Calculated properties

Sn substituting for Sb (site 3 of 3) in Al8As5Sb3 (space group P1) (1 in 6) was studied in HSE06 (remark: doubtful), where its calculated largest gap near E$_F$ equals 0.832 eV. Ti substituting for Nb (site 1 of 2) in Nb3Ni5Sb5 (space group C2) (1 in 6) was studied in r2SCAN+rVV10, where its calculated largest gap near E$_F$ equals 0.522 eV and its calculated highest occupied to lowest unoccupied eigenvalue gap equals 0.000 eV. Within GW (G₀W₀@r2SCAN), Be at the Hg position in HgO (space group No. 154) (x_Be = 8.33%) is found to have a calculated largest gap near E$_F$ of 2.257 eV and a calculated highest occupied to lowest unoccupied eigenvalue gap of 2.257 eV. Measurements on undoped HgO (montroydite, Pnma) find a band gap of 1.9 eV. Within PBE0, neutral antisite Be on the Zn sublattice (site 3 of 6) in BePbZn$_6$S$_8$ (space group No. 8) (32 atoms/cell) is found to have a calculated largest gap near E$_F$ of 2.215 eV and a calculated highest occupied to lowest unoccupied eigenvalue gap of 2.215 eV. Bi2AsS2 (space group C2/m) was studied in HSE06, where its calculated largest gap near E$_F$ equals 0.770 eV and its calculated highest occupied to lowest unoccupied eigenvalue gap equals 0.770 eV. Within HISS, CsNaMg2Sb2 (space group P4mm) is found to have a calculated largest gap near E$_F$ of 1.625 eV and a calculated highest occupied to lowest unoccupied eigenvalue gap of 1.625 eV. Within r2SCAN, a neutral missing O atom (site 2 of 2) in Ca$_2$VO$_3$ (space group No. 71) (36 atoms/cell) is found to have a calculated largest gap near E$_F$ of 1.970 eV and a calculated highest occupied to lowest unoccupied eigenvalue gap of 1.970 eV. Within HSE06, stannite Cu2HgSnTe4 is found to have a calculated largest gap near E$_F$ of 0.448 eV and a calculated highest occupied to lowest unoccupied eigenvalue gap of 0.448 eV. Within r2SCAN, S at the O position (site 2 of 3) in ZnTa$_2$O$_6$ (space group No. 44) (1 out of 24) is found to have a calculated largest gap near E$_F$ of 2.048 eV and a calculated highest occupied to lowest unoccupied eigenvalue gap of 2.048 eV. As measured, undoped ZnTa2O6 (Pbcn) has a band gap of 4.36 eV. A neutral missing Te atom (next to 2 Cd and 2 Zn) in ordered Cd$_{0.75}$Zn$_{0.25}$S$_{0.75}$Te$_{0.25}$ (space group No. 1) (32 atoms/cell) was studied in GW (G₀W₀@PBE), where its calculated largest gap near E$_F$ equals 1.797 eV and its calculated highest occupied to lowest unoccupied eigenvalue gap equals 1.797 eV. Within DD-r2SCANH, Ca at the Ba position in laurionite-type BaHOI (1 out of 8) is found to have a calculated largest gap near E$_F$ of 6.339 eV and a calculated highest occupied to lowest unoccupied eigenvalue gap of 6.339 eV. Within MS1, LaSF (space group No. 187) is found to have a calculated largest gap near E$_F$ of 2.136 eV and a calculated highest occupied to lowest unoccupied eigenvalue gap of 2.136 eV. In experiments on LaSF (P4/nmm), the band gap is 2.8 eV (optical absorption edge). Within HSE06, Bi at the Zr position in monoclinic ZrO$_2$ (space group No. 14) (1 out of 16) is found to have a calculated largest gap near E$_F$ of 2.831 eV, a calculated highest occupied to lowest unoccupied eigenvalue gap of 1.043 eV, a net magnetic moment of the simulation cell (spin only) of 1 μ_B and a largest on-site spin moment of 0.175 μ_B. As measured, undoped ZrO2 (P21/c) has a band gap of 5.5 eV. Within HSE06, RbCl$_3$ (space group No. 166) is found to have a calculated largest gap near E$_F$ of 4.024 eV and a calculated highest occupied to lowest unoccupied eigenvalue gap of 4.024 eV. Au at the Sn position in CaSnO$_3$ (space group No. 148) (x_Au = 25%) was studied in HSE06, where its calculated largest gap near E$_F$ equals 1.929 eV, its calculated highest occupied to lowest unoccupied eigenvalue gap equals 1.929 eV, its net magnetic moment of the simulation cell (spin only) equals 1 μ_B and its largest on-site spin moment equals 0.364 μ_B. Measurements on undoped CaSnO3 (R-3) find a band gap of 4.4 eV (powder, optical absorption). Within HSE06, GaBP$_2$ (space group No. 156) is found to have a calculated largest gap near E$_F$ of 0.969 eV and a calculated highest occupied to lowest unoccupied eigenvalue gap of 0.969 eV.